Calculated properties

Compound  Symmetry  Case  Theory  Result  measured
Sc2InAlN4  P3m1  at 12 GPa  DFT-LDA  computed min. direct gap 1.115 eV  -
monoclinic Pb4Mg2S3Se3  C2/m, no. 12  on the lattice of Pb4Cd2S3Se3  HSE06 hybrid DFT  computed min. direct gap 1.313 eV  -
SrPb2O2I2  C2/m  -  CAM-B3LYP  computed min. direct gap 6.205 eV  -
BeCdSn2Sb4  I-4  -  HSE06 hybrid DFT  computed min. direct gap 0.596 eV; hole effective mass (harmonic mean over directions) 0.096 m0  -
monoclinic ordered Sn0.625Si0.375  Cm, no. 8  -  HSE06 hybrid DFT  computed min. direct gap 0.376 eV  -
delafossite AgInO2  R-3m  +2.4% uniaxial strain along [1-100]  GLLB-SC  computed min. direct gap 2.017 eV  unstrained AgInO2 (3-layer polytype, R-3m): smallest direct gap 3.0 eV (powder, diffuse reflectance)
In5Sb3S3  Pmm2  on the lattice of In5Sb3Se3  HSE06 hybrid DFT  computed min. direct gap 0.333 eV  -
orthorhombic MgZn4S3Te2  Imm2, no. 44  -  DD-r2SCANH  computed min. direct gap 2.543 eV  -
FeSi-type ruthenium monosilicide  -  +2.25% biaxial strain in the (001) plane  mTASK  computed min. direct gap 0.418 eV  unstrained RuSi (P213): band gap 0.31 eV (activated resistivity)
trigonal AlBP2  P3m1, no. 156  +1.5% uniaxial strain along [1-100], other dimensions held  DFT (PBEsol)  computed min. direct gap 1.080 eV  -
Al4InNPAs3  Cm  on the lattice of Al4GaNPAs3  LC-ωPBE  computed min. direct gap 6.320 eV  -
orthorhombic ordered Hg0.5Mg0.5Se  Pmc2_1, no. 26  +2.4% biaxial strain in the (001) plane  HSE06 hybrid DFT  computed min. direct gap 1.476 eV; energy difference ΔE with respect to the unstrained lattice 8.234 meV atom⁻¹; avg. in-plane stress (+ = tension) 1.931 GPa  -
rhombohedral aluminum carbide  -  +3% uniaxial strain along [11-20], other dimensions held  WC  computed min. direct gap 1.909 eV  -
monoclinic palladium diselenide  P2_1/c, no. 14  -2% biaxial strain in the (001) plane  HSE06 hybrid DFT  computed min. direct gap 1.101 eV  -
Cu2CdGeSeTe3  Cm  +1.5% biaxial strain in the (001) plane  HSE06 hybrid DFT  computed min. direct gap 0.662 eV; energy difference ΔE with respect to the unstrained lattice 2.379 meV atom⁻¹; avg. in-plane stress (+ = tension) 0.913 GPa  -
rhombohedral RaSrSeTe  R3m, no. 160  -  HISS  computed min. direct gap 3.306 eV  -
rhombohedral Ti2Ni2GeSi  R3m, no. 160  on the lattice of Ti2Pt2GeSi  DFT-LDA  computed min. direct gap 0.929 eV  -
monoclinic calcium metavanadate  C2/m, no. 12  +0.5% uniaxial strain along [001]  DFT (PBEsol)  computed min. direct gap 2.870 eV  -
tetragonal Ga2CO  I-42d, no. 122  -  vdW-DF3-opt1  computed min. direct gap 1.641 eV  -
rhombohedral gallium oxide  R3m, no. 160  -1.5% biaxial strain in the (0001) plane  BEEF-vdW  computed min. direct gap 1.951 eV  unstrained Ga2O3 (β, C2/m): smallest direct gap 4.9 eV (ARPES)
monoclinic MoSSe  Cm, no. 8  +1.5% biaxial strain in the (100) plane  HSE06+D3(BJ)  computed min. direct gap 1.838 eV; energy difference ΔE with respect to the unstrained lattice 6.976 meV atom⁻¹; avg. in-plane stress (+ = tension) 4.120 GPa  -
CsKH2S2  Pm  +2% biaxial strain in the (100) plane, other dimensions held  evGW@r2SCAN  computed min. direct gap 6.345 eV  -
trigonal ZrTi2Pd3Si3  P3m1, no. 156  -  HSE06 hybrid DFT  computed min. direct gap 1.688 eV  -
trigonal KAgHfF6  P312, no. 149  -  TPSSh  computed min. direct gap 4.696 eV  -